Simulation summary

1. Ca-Ni-Pd-Rh compound Ca6Ni3PdRh2 (Immm): r²SCAN (remark: doubtful: the k-mesh, or the interpolation on it, may be too coarse) unit-cell edge length a 4.814 angstrom, lattice constant b 6.870 angstrom, c lattice constant 14.43 angstrom
2. CdZn4Se2Te3 (R3m), -2% strain applied along the [1-100] axis: HSE06 unit-cell edge length a 4.218 angstrom, c lattice constant 52.89 angstrom, D_calc 5.516 g/cm3, average nearest-neighbor distance 2.568 angstrom, minimum first-shell distance around Te 2.624 angstrom, maximum first-shell Te–neighbour separation r_max 2.803 angstrom
3. GaAlSSe2 (Cc), -1.5% biaxial strain in the (001) plane: HSE06 unit-cell edge length a 6.525 angstrom, lattice constant b 11.51 angstrom, c lattice constant 6.686 angstrom, D_calc 3.994 g/cm3, average nearest-neighbor distance 2.285 angstrom, minimum first-shell distance around Al 2.187 angstrom
4. gold(III) phosphate (C2/c): r²SCAN unit-cell edge length a 7.729 angstrom, c lattice constant 7.728 angstrom, D_calc 5.702 g/cm3, average nearest-neighbor distance 1.618 angstrom, lattice angle β of the conventional cell 97.74 deg
5. Ti-Mn-Fe compound Ti3Mn2Fe (P4/mmm), (001) plane strained biaxially by +1.5%: PBEsol unit-cell edge length a 2.977 angstrom, c lattice constant 8.736 angstrom, D_calc 6.636 g/cm3, average nearest-neighbor distance 2.559 angstrom, minimum first-shell distance around Fe 2.558 angstrom, maximum first-shell Fe–neighbour separation r_max 2.558 angstrom
6. zircon-type scandium orthovanadate (I4_1/amd), P = 6 GPa: r²SCAN unit-cell edge length a 6.697 angstrom, c lattice constant 6.061 angstrom, D_calc 3.906 g/cm3, average nearest-neighbor distance 1.759 angstrom [observed: ScVO4 (I41/amd) at ambient pressure: density 3600 kg/m³; ScVO4 (zircon, I41/amd) at ambient pressure: a = 6.775, c = 6.136 Å]
7. Sr2Ru4Si3Ge (Amm2), at 5 GPa: r²SCAN unit-cell edge length a 5.969 angstrom, lattice constant b 5.966 angstrom, c lattice constant 9.863 angstrom, D_calc 6.963 g/cm3, average nearest-neighbor distance 2.533 angstrom, minimum first-shell distance around Ru 2.346 angstrom
8. CdI2-type vanadium(IV) telluride, (0001) plane strained biaxially by -3%: r2SCAN+D3(BJ) unit-cell edge length a 3.587 angstrom, c lattice constant 6.869 angstrom, D_calc 6.643 g/cm3, average nearest-neighbor distance 2.699 angstrom, minimum first-shell distance around Te 2.699 angstrom, maximum first-shell Te–neighbour separation r_max 2.699 angstrom [observed: unstrained VTe2 (CdI2 type, P-3m1): a = 3.689, c = 6.405 Å]
9. Ta-Al compound Ta8Al (I4/mmm), (001) plane strained biaxially by -1%: r²SCAN unit-cell edge length a 9.583 angstrom, c lattice constant 3.471 angstrom, D_calc 15.36 g/cm3, average nearest-neighbor distance 2.829 angstrom, minimum first-shell distance around Al 2.827 angstrom, maximum first-shell Al–neighbour separation r_max 2.827 angstrom
10. magnesium zinc cadmium selenide Mg2ZnCdSe4 (Cm): r²SCAN unit-cell edge length a 13.92 angstrom, lattice constant b 4.183 angstrom, c lattice constant 7.249 angstrom, D_calc 4.333 g/cm3, average nearest-neighbor distance 2.524 angstrom, lattice angle β of the conventional cell 100.0 deg
11. LaAuSO2 (P2_1): HSE06 unit-cell edge length a 4.047 angstrom, lattice constant b 6.845 angstrom, c lattice constant 7.530 angstrom, D_calc 6.494 g/cm3, average nearest-neighbor distance 2.133 angstrom, lattice angle β of the conventional cell 101.3 deg
12. indium gallium arsenide InGa3As4 (Pmm2), (010) plane strained biaxially by -1%: HSE06 unit-cell edge length a 4.047 angstrom, lattice constant b 8.243 angstrom, c lattice constant 5.731 angstrom, D_calc 5.418 g/cm3, average nearest-neighbor distance 2.471 angstrom, minimum first-shell distance around As 2.446 angstrom
13. manganese aluminium boride MAB phase (Cmmm), (001) plane strained biaxially by +1%: r²SCAN unit-cell edge length a 2.897 angstrom, lattice constant b 11.15 angstrom, c lattice constant 2.802 angstrom, D_calc 5.813 g/cm3, average nearest-neighbor distance 2.008 angstrom, minimum first-shell distance around B 1.754 angstrom [observed: Mn2AlB2 (Cmmm): a = 2.92, b = 11.08, c = 2.89 Å (diffraction, on the paper's own axes)]
14. NbV2C2 (R-3m): r²SCAN unit-cell edge length a 3.022 angstrom, c lattice constant 21.10 angstrom, D_calc 6.532 g/cm3, average nearest-neighbor distance 2.058 angstrom
15. AgInAt4 (I-4), +1.6% biaxial strain in the (001) plane: r²SCAN unit-cell edge length a 6.780 angstrom, c lattice constant 12.22 angstrom, D_calc 6.280 g/cm3, average nearest-neighbor distance 2.864 angstrom, minimum first-shell distance around In 2.850 angstrom, maximum first-shell In–neighbour separation r_max 2.850 angstrom
16. titanium ruthenium carbide TiRuC (Pmn2_1): r²SCAN unit-cell edge length a 3.022 angstrom, lattice constant b 4.975 angstrom, c lattice constant 4.739 angstrom, D_calc 7.503 g/cm3, average nearest-neighbor distance 2.051 angstrom
17. Ta-Ir-Co-Al compound TaIrCoAl (R3m), (110) plane strained biaxially by -2%: r²SCAN unit-cell edge length a 4.280 angstrom, c lattice constant 10.63 angstrom, D_calc 13.65 g/cm3, average nearest-neighbor distance 2.592 angstrom, minimum first-shell distance around Ir 2.597 angstrom, maximum first-shell Ir–neighbour separation r_max 2.661 angstrom
18. vanadium molybdenum chromium oxide VMo2CrO6 (R3), P = 8 GPa: r²SCAN unit-cell edge length a 4.590 angstrom, c lattice constant 15.64 angstrom, D_calc 6.824 g/cm3, average nearest-neighbor distance 1.963 angstrom, minimum first-shell distance around Cr 1.949 angstrom, maximum first-shell Cr–neighbour separation r_max 2.028 angstrom
19. In3GaP3Sb (R3m), +1.5% strain applied along the [1-100] axis: r²SCAN unit-cell edge length a 4.260 angstrom, c lattice constant 41.15 angstrom, D_calc 4.893 g/cm3, average nearest-neighbor distance 2.520 angstrom, minimum first-shell distance around Sb 2.615 angstrom, maximum first-shell Sb–neighbour separation r_max 2.831 angstrom
20. Mg2Cd2STe3 (Cm), at 1 GPa: r²SCAN unit-cell edge length a 14.75 angstrom, lattice constant b 4.437 angstrom, c lattice constant 7.670 angstrom, D_calc 4.630 g/cm3, average nearest-neighbor distance 2.640 angstrom, minimum first-shell distance around Mg 2.518 angstrom
21. Ta-Ru-Co compound TaRuCo (P6_3/mmc), +3% strain applied along the [0001] axis: r²SCAN unit-cell edge length a 4.194 angstrom, c lattice constant 5.442 angstrom, D_calc 13.66 g/cm3, average nearest-neighbor distance 2.521 angstrom, minimum first-shell distance around Co 2.421 angstrom, maximum first-shell Co–neighbour separation r_max 2.777 angstrom
22. 1T-palladium disulfide: r2SCAN+D3(BJ) unit-cell edge length a 3.557 angstrom, c lattice constant 4.748 angstrom, D_calc 5.442 g/cm3, average nearest-neighbor distance 2.393 angstrom, average distance between Pd and its 6 nearest neighbours 2.393 angstrom [observed: PdS2 (Pbca): density 4.75 g/cm³]
23. zinc tin selenide Zn2SnSe4 (I-4): r²SCAN unit-cell edge length a 5.625 angstrom, c lattice constant 11.35 angstrom, D_calc 5.230 g/cm3, average nearest-neighbor distance 2.478 angstrom, minimum first-shell distance around Sn 2.554 angstrom, maximum first-shell Sn–neighbour separation r_max 2.554 angstrom
24. Hf-Ir-Co compound Hf2IrCo3 (R-3m): r²SCAN (remark: doubtful: the cells may be in different spin or electronic states, so their differences needn't come from the stated change) unit-cell edge length a 4.791 angstrom, c lattice constant 13.21 angstrom